DFT results

## KCNS in Pbcm, +1% uniaxial strain along [100]
PET-OMAD-S (machine-learned potential) results
atomic volume: 20.6 Å3/atom
expt.: unstrained KCNS (Pbcm): volume = 20.93 Å³/atom (diffraction)

## InMnVF6 in P-31c
PET-OMat-S (machine-learned potential) results
Hill shear modulus: 13.32 GPa
Young's modulus (Voigt–Reuss–Hill average): 34.94 GPa
maximum zone-centre phonon frequency ω_max of the modelled cell: 527.3 cm^-1
total-energy difference E − E(ordered P312): -0.127 meV/atom
Voigt-Reuss-Hill Poisson ratio ν_VRH: 0.312
polycrystalline P-wave velocity: 3.734 km s⁻¹

## Mg₂Hg₂ZnSe₅ in R3m
PET-OMat-S (machine-learned potential) results
Hill shear modulus: 16.60 GPa
Young's modulus (Voigt–Reuss–Hill average): 44.33 GPa
single-crystal elastic constant C11: 70.79 GPa
single-crystal elastic constant C12: 32.90 GPa
single-crystal elastic constant C13: 29.87 GPa
single-crystal elastic constant C33: 76.80 GPa

## V₂MoCrN₄ in P-6m2
HSE06 hybrid DFT results
single-crystal elastic constant C33: 904.2 GPa
single-crystal elastic constant C44: 283.4 GPa
Voigt-Reuss-Hill Poisson ratio ν_VRH: 0.213
polycrystalline P-wave velocity: 9.997 km s⁻¹
S-wave velocity of the polycrystalline material: 6.039 km s⁻¹
Debye temperature ΘD from the average sound velocity: 970.5 K